DFT results

We ran r2SCAN on tetragonal MgCoTe2 [No. 115] (remark: not the ground state) and found that its computed electronic band gap is 0.00 eV.

When Al3InP4 [P-43m] (+0.5% biaxial strain in the (001) plane) is calculated with SevenNet-l3i5 (machine-learned potential), the strain energy is 0.364 meV per atom and the half-trace of the in-plane stress tensor (compression negative) is 0.522 GPa.

We ran PBEsol on tetragonal YNbO4 (yttrium orthoniobate) [No. 115] (3 GPa) and found that its direction-averaged hole mass mh (harmonic mean) is 1.344 mₑ.

We ran PW91 on B1 barium monotelluride and found that its E_f is -1.82 eV atom⁻¹. In the lab, it shows a formation enthalpy of -1.38 eV/atom (NaCl type (B1), 298 K).

When rhombohedral Ru3Sn2 [No. 166] is calculated with SCAN (remark: doubtful: it includes the strain energy of another functional's geometry), the E_f is 0.08 eV atom⁻¹.

When WReS2Se2 [P-6m2] is calculated with r²SCAN+D3(BJ), the E_f is -0.54 eV atom⁻¹.

We ran PBE on orthorhombic BeCd2 [No. 38] and found that its V/N is 19.3 Å³/atom.

When cubic TiTaRu2 [No. 225] (6 GPa) is calculated with PBE, the cell parameter a is 6.206 Å, the calculated density is 11.98 g/cm³, the mean NN distance is 2.687 Å, the shortest Ti–neighbor distance in the first coordination shell is 2.687 Å, the d_max from Ti to its first coordination shell is 2.687 Å and the change in cell volume is -2.402 %.

When B1 lithium chloride (under biaxial strain of +2% in the (001) plane) is calculated with PBE+D4, the V/N is 16.8 Å³/atom. When unstrained LiCl (Fm-3m) is measured, the volume is 17.00 Å³/atom (diffraction).

When an atomically thin sheet of WVS4 (+1.5% in-plane biaxial strain) is calculated with PBEsol, the work function φ is 5.92 eV.

When trigonal Cu2CdSiO4 [No. 164] is calculated with MACE-MPA-0 (machine-learned potential) (remark: doubtful: it includes the strain energy of another functional's geometry), the E_f is -0.98 eV atom⁻¹.

We ran PBEsol on hexagonal MnRh6Co [No. 187] and found that its D(E) averaged from about 0.2 eV below to about 0.2 eV above EF is 1.415 states/eV per atom, its near-EF spin polarization is -18.63 % and its largest local spin magnetic moment μ_spin is 2.920 μ_B.